DFT results

Formula	Symmetry	System	Method	Remark	Electron affinity [eV]	experimental value
3R-moly disulfide	-	nanosheet, 3-layer slab	DFT (LDA)	doubtful	4.46	MoS2 (P63/mmc): electron affinity = 4 eV
HfZrTiSnS₈	-	nanosheet	DFT (PBEsol)	-	5.66	-
CdF₂ (cadmium difluoride)	-	(111) thin film, about 10 Å thick, with chlorine in place of the outermost fluorine	DFT (r2SCAN)	-	5.01	-
trigonal CsInI₂(101̄0) surface	P3̄m1	thickness t = 9.0 Å	DFT (r2SCAN)	-	2.40	-
Si (elemental silicon)	-	(111) surface, 9.5 Å film with H-terminated surfaces	HSE06@PBE	-	3.42	-
monoclinic ZnSnO₃ (zinc tin trioxide)	C2/m	(001) surface, thickness t = 6.0 Å	HSE06@PBE	-	5.62	-
monoclinic Sb₂S₃ (diantimony trisulfide)	C2/m	nanosheet, 1 layer thick	HSE06@PBE	-	4.52	-
tetragonal Ti₂CO₂	I4̄m2	nanosheet, 2-layer slab	optB88-vdW	-	5.95	-
cubic Ag2O	Pn-3m	(111) surface, 10.9 Å film	hybrid DFT (HSE06)	-	4.23	-
ZnTe	F-43m	(110) surface, 6.6 Å film	DFT (PBEsol)	-	3.67	ZnTe (F-43m): electron affinity = 3.53 eV
β-sodium aluminum dioxide(010) surface	-	thickness t = 10.6 Å	AM05	-	2.44	-
cubic C (carbon)	Fd3̄m	(111) surface, 4.1 Å film with H-terminated surfaces	DFT (PBE)	-	1.07	-
beta-disodium disulfide(112̄0) surface	-	thickness t = 4.5 Å	HSE06@PBE	-	1.72	-
orthorhombic GeS	Pnma	sheet, 3 layers	rev-vdW-DF2	-	3.77	GeS (Pnma): electron affinity = 4.11 eV (photoemission ionisation energy minus band gap)
Bi₅Sb₃S₆Se₆	-	nanosheet	hybrid DFT (HSE06)	doubtful	4.51	-
monoclinic hafnium(IV) oxide(001) surface	P2₁/c	thickness t = 7.9 Å	r2SCAN+D3(BJ)	-	2.78	HfO2 (phase not stated): electron affinity = 2.7 eV
hexagonal Ca₃SSe₂(112̄0) surface	P6̄m2	thickness t = 10.2 Å	r2SCAN+rVV10	-	2.33	-
GeBiSbTe4	-	neutral Te vacancy (next to 3 Bi and 3 Ge) in a sheet, 28-atom cell	DFT (LDA)	doubtful	4.98	-
matlockite (PbFCl)	P4/nmm	(100) surface, thickness t = 6.1 Å	DFT (PBEsol)	-	2.97	-
monoclinic Hf₂N₂O(100) surface	C2/m	thickness t = 4.4 Å	optB88-vdW	-	3.30	-
rhombohedral BiSbSe₃	R3m	nanosheet, 3-layer slab	PBE+D3(BJ)	doubtful	5.09	-
orthorhombic ordered Hf₀.₅Ti₀.₅O₂(100) surface	Pmn2₁	thickness t = 7.8 Å	PBEsol+U	-	3.13	-
trigonal Ag₂LiCl₂Br(112̄0) surface	P3m1	thickness t = 5.8 Å	DFT (PBE)	-	4.22	-
Ga₆Te₂SSe₃	-	nanosheet	HSEsol	doubtful	3.61	-